- VRh3Ga2 [P4/mmm], (110) slab, t_film = 6.0 Å: HSE12s theoretical band gap 0.00 eV
- LaRhAl2 [Cmcm]: v2-sregTM theoretical band gap 0.00 eV
- IrPTe [Pca2_1], (010) slab, t_film = 12.1 Å: DFT-LDA theoretical band gap 0.66 eV
- TiCu4 [I4/m], (100) slab, t_film = 8.7 Å: HSE06 hybrid DFT theoretical band gap 0.00 eV
- Ti4Ga5Sn [P4/m], (110) slab, t_film = 4.5 Å: DFT (PBEsol) theoretical band gap 0.00 eV
- IrSb2 [P2_1/c], (010) slab, t_film = 9.8 Å: TPSS theoretical band gap 0.00 eV [observed: bulk IrSb2 (P21/c): band gap = 0.98 eV (polycrystal, from high-temperature transport measurements)]
- K2CaSn2S4 [C2/m], (010) surface, 8.1 Å film: DFT (PBEsol) theoretical band gap 1.25 eV
- SrMg2CrN4 [Pmn2_1], (110) slab, t_film = 8.8 Å: HISS theoretical band gap 2.67 eV
- Cu2InSi [P2_1/m], (100) slab, t_film = 7.9 Å: DFT (PBEsol) theoretical band gap 0.00 eV
- Ti6CN3 [P21/m], (100) surface, 8.0 Å film: SCAN+rVV10 theoretical band gap 0.00 eV
- SrInSn4 [Immm]: HSE06 hybrid DFT theoretical band gap 0.00 eV
- TiRu3Al2, (010)-cut slab, slab thickness ca. 13 Å, Miller indices {110} in the underlying cubic lattice, Ge substitution at the outermost Al positions: HSE03 theoretical band gap 0.00 eV
- Sr5Sn2 [C2/c], (001) slab, t_film = 4.2 Å: HSE06 hybrid DFT theoretical band gap 0.45 eV
- CuCoS2 [R-3m], (11-20) slab, t_film = 8.3 Å: r2SCAN+rVV10 theoretical band gap 0.15 eV
- Pb4CdS5 [Immm], (010) slab, t_film = 11.7 Å: HSE06 hybrid DFT theoretical band gap 1.75 eV
- Ru2Co2NiAl5 [R-3m], (11-20) surface, 8.2 Å film: HSE12s theoretical band gap 0.00 eV
- Ag2In2GaSn3 [C222]: HSEsol (remark: doubtful: it relaxed to a cell whose proportions differ from the given one's by over 8%) theoretical band gap 0.00 eV
- NaCNS [Pnma]: HSE06 hybrid DFT theoretical band gap 5.37 eV
- NiCu2Al [R3m]: HSE06 hybrid DFT theoretical band gap 0.00 eV
- Cs2TlSb [Imm2], (100) surface, 11.5 Å film: HSE06 hybrid DFT theoretical band gap 0.59 eV
- Ta6Nb5 [C2/m], (100) slab, t_film = 17.6 Å: HISS theoretical band gap 0.00 eV
- Sc3HfPd4 [R-3m], (11-20) slab, t_film = 9.3 Å: mTASK theoretical band gap 0.00 eV
- Ta5W4Zn [P4/mmm], (101) slab, t_film = 12.7 Å: DFT (PBEsol) theoretical band gap 0.00 eV
- Y2PtIn [P4/mmm], (110) surface, 10.0 Å film: optB88-vdW theoretical band gap 0.00 eV
- InGaWO6 [P-42_1m], (100) slab, t_film = 4.7 Å: r2SCAN+rVV10 theoretical band gap 2.62 eV
- InAl5 [P4/mmm], (110) surface, 6.3 Å film: HSE06 hybrid DFT theoretical band gap 0.00 eV
- AgCd2GaSe4 [Cm], (010) slab, t_film = 4.2 Å: HSE06 hybrid DFT theoretical band gap 2.70 eV [observed: bulk AgCd2GaSe4 (phase not stated): band gap = 1.74 eV (77 K, approximate value)]
- NbWB [Cmcm]: BEEF-vdW theoretical band gap 0.00 eV
- Sc2AsSb [P4/mmm]: optB86b-vdW theoretical band gap 0.00 eV
- KMoPO5Cl [P4/nmm], (100) slab, t_film = 12.9 Å: HISS theoretical band gap 3.73 eV
- BaB6 [Pm-3m], (311) slab, t_film = 3.8 Å: HSE06 hybrid DFT theoretical band gap 0.20 eV
- W2IrRh3Al2 [I4mm]: HSE06 hybrid DFT theoretical band gap 0.00 eV